Computed values

We ran DFT (PBE) on γ-AgI (+1.5% biaxial strain in the (001) plane) and found that its volume per atom is 36.6 A^3/atom. Measurements on unstrained AgI (F-43m) find a volume of 34.31 Å³/atom (diffraction).